Simulation summary

We ran DFT (r2SCAN) on EuAl2As2O7 (R32) and found that its m_e* is 1.40 mₑ.
When TmPdSn (Pnma) is calculated with DFT (r2SCAN), the per-atom electron population of the occupied Tm(5d) states is 2.0, the normalized first moment of the occupied Tm 5d projected density of states about E_F is -2.50 eV, the per-atom electron population of the occupied Pd(4d) states is 9.3, the normalized first moment of the occupied Pd 4d projected density of states about E_F is -3.48 eV, the per-atom electron population of the occupied Sn(5s) states is 1.3 and the normalized first moment of the occupied Sn 5s projected density of states about E_F is -7.96 eV.
When C6H8CdN10O2 (Fdd2) is calculated with r2SCAN+rVV10, the mean atomic volume is 10.6 Å³/atom. Experimentally, it has a volume of 11.56 Å³/atom (293 K, diffraction).
We ran DFT (r2SCAN) on W2MnRh9 (P4/mmm) and found that its bulk resistivity times mean free path along the axis where the product is largest is 15.7 ×10⁻¹⁶ Ω m² and its transport spin polarization is 1 %.
When Y3Ni8Pd (R3m) is calculated with DFT (r2SCAN), the EFG V_zz (Pd) is -0.20 ×10²¹ V/m², the asymmetry parameter η of the Pd EFG tensor is 0.00, the Pd quadrupolar coupling magnitude is 3.16 MHz and the Pd NQR frequency ν_NQR (highest line) is 0.947 MHz.
When ZnIn2Ga6 (P2/m) is calculated with DFT (r2SCAN), the mean net atomic charge of Zn from Bader analysis is 0.04 e, the mean net atomic charge of In from Bader analysis is 0.17 e and the mean net atomic charge of Ga from Bader analysis is -0.06 e.
We ran r2SCAN+U on AlVWO6 (P-31c) and found that its hole eff. mass (ab plane) is 3.2 mₑ and its c-axis hole effective mass is 34 mₑ.
When Cu2Au6Al (C2/m) is calculated with DFT (r2SCAN), the mean net atomic charge of Cu from Bader analysis is 0.36 e, the mean net atomic charge of Au from Bader analysis is -0.45 e and the mean net atomic charge of Al from Bader analysis is 1.95 e.
When IrCu4Zn (Cmmm) is calculated with DFT (r2SCAN), the bulk modulus is 183 GPa.
When Sr2NdPaS6 (P2_1/c) is calculated with r2SCAN+rVV10, the shortest Pa–S bond length is 2.62 angstrom, the shortest Nd–S bond length is 2.80 angstrom and the shortest Sr–S bond length is 2.97 angstrom.
When VRhIr6 (P4/mmm) is calculated with DFT (r2SCAN), the real part ε_1 of the complex permittivity for 633 nm light is -16 and the imaginary part of the dielectric function at 633 nm is 43.
We ran r2SCAN+rVV10 on Cs3Y2NpS6 (C2/m) and found that its hole eff. mass (a direction) is 5.8 mₑ and its m_h* along b is 8.7 mₑ.
When Sr2NiCu3Si2 (P3m1) is calculated with DFT (r2SCAN), the mean atomic volume is 19.2 Å³/atom.
When Mg5Pd4Ga (P4/mmm) is calculated with DFT (r2SCAN), the second-order elastic constant C11 is 105 GPa, the second-order elastic constant C12 is 97.1 GPa, the second-order elastic constant C13 is 72.6 GPa, the second-order elastic constant C33 is 116 GPa, the second-order elastic constant C44 is 60.5 GPa and the second-order elastic constant C66 is 57.3 GPa.
We ran DFT (r2SCAN) on Mg2In (Pmmn) and found that its bulk resistivity times mean free path along the axis where the product is largest is 17.4 ×10⁻¹⁶ Ω m².
When NbCo2Ni (P4/mmm) is calculated with DFT (r2SCAN), the m(Nb) is -0.26 μ_B, the m(Co) is 0.68 μ_B and the m(Ni) is 0.09 μ_B.
We ran r2SCAN+rVV10 on UHICl (R3m) and found that its largest local spin moment inside an integration sphere is 2.33 μ_B.
We ran DFT (r2SCAN) on Ca8RhZn2 (C2/m) and found that its bulk resistivity times mean free path along the axis where the product is largest is 27.5 ×10⁻¹⁶ Ω m².
When PdBe4Al (F-43m) is calculated with DFT (r2SCAN), the Pd 4d PDOS at E_F (states/eV/Pd atom) is 0.22 and the Al 3p PDOS at E_F (states/eV/Al atom) is 0.14.
When LaAuGa (Imm2) is calculated with DFT (r2SCAN), the C_abs/V of a small sphere in water (400–700 nm) is 17 μm²/μm³ and the C_abs/V of a small sphere in water (700–1350 nm) is 5.1 μm²/μm³.
When CeCu2P2 (P-3m1) is calculated with r2SCAN + spin-orbit coupling, the spin splitting ΔE_VB is 0.00 meV, the linear-in-k valence-band spin-splitting parameter is 0.00 eV Å, the spin splitting of the conduction band is 0.00 meV and the spin-splitting parameter α of the conduction band is 0.00 eV Å.
When TaNiSe3 (Ama2) is calculated with r2SCAN+rVV10, the Im ε_inter at ħω = 3 eV is 8.1 and the Im ε_inter at ħω = 5 eV is 5.7.
We ran DFT (r2SCAN) on ω-Hf (remark: metallic, and in good metals electrons carry most of the heat) and found that its electronic thermal conductivity κ_e at 300 K estimated using the Wiedemann-Franz law is 20 W m⁻¹ K⁻¹, its ratio of bulk to shear moduli (K/G) is 1.64, its compressional wave velocity is 3.89 km s⁻¹, its transverse sound velocity is 2.26 km s⁻¹, its average sound velocity is 2.51 km s⁻¹, its characteristic Debye temperature Θ is 266 K and its minimum lattice thermal conductivity is 0.60 W m⁻¹ K⁻¹. When Hf (P63/mmc) is measured, the longitudinal speed of sound is 3671 m/s and the Debye temperature is 252 K (low-temperature value). When Hf (hcp, P63/mmc) is measured, the transverse speed of sound is 2000 m/s.
We ran r2SCAN+U on Ni(O2)F (C222_1) and found that its spectral width of the hyperbolic regime is 0.53 eV and its mean interband ε″ (800–2500 nm) is 12.